Calculations on B2 RuAl with PBEsol yield a bulk modulus of 222 GPa. When it is measured, the bulk modulus is 208 GPa (polycrystal, experimental column of Table 8).